Crystal	Symmetry	Method	Average volume per atom [Å³ per atom]	observed
silicon monophosphide (SiP)	#166	r2SCAN+D3(BJ)	20.2	SiP (Cmc21): volume = 20.64 Å³/atom (293 K, diffraction)
Hg1 La1 Pd2 Rh2	#44	revTPSS	17.8	-
Br1 La1 O2 Sn1	#42	MACE-MPA-0 (machine-learned potential)	20.5	-
In3GaSe4Te4	P1	PBEsol	28.9	-
Ag1 Bi1 O1 Se1	#129	MACE-MPA-0 (machine-learned potential)	19.5	-
Au1 Mg1 Pd1 Y1	#216	PET-OMAD-S (machine-learned potential)	19.2	-
Cl4 Cu2 K1 Li1	#23	HSE06	25.2	-
Au1 B2 Cu1 S4	#1	PBEsol	16.3	-
Ag12 Au1 In3	#42	r2SCAN	18.1	-
Au3SnBiSb	Cmcm	HSE06	24.1	-
Co1 Fe2 Ni4	#160	MEAM (force field)	11.2	-
ZrTiSi2O8	I-4m2	r2SCAN	10.4	-
Mg4ZnSSe4	P1	r2SCAN+rVV10	24.5	-
Ca3 In3 Pd1 Sn2	#189	r2SCAN+D3(BJ)-ATM	24.9	-
Ag2 Ba1 Ca1 F2 Se1 Te1	#44	r2SCAN	21.9	-
Cd1 S1 Se2 Zn2	#119	Stillinger-Weber (force field)	23.4	-
Nb2V3Mo2	R-3m	PBEsol	14.9	-
Ba4La4Sb3As	Amm2	HSEsol	36.0	-
Cd5 O6 Zn1	#12	r2SCAN+D3(BJ)-ATM	12.4	-
Zr3AuN	Pm-3m	PET-OMat-S (machine-learned potential)	17.7	-
Mg5 Y1	#123	LDA	22.8	-
La4Y2Sn3N2	Imm2	r2SCAN	28.3	-
Ge4 Ni4 Ti1 Zr2	#71	r2SCAN	14.6	-
Pd1 Rh4 Ti5	#123	PET-MAD-S 1.6 (machine-learned potential)	15.0	-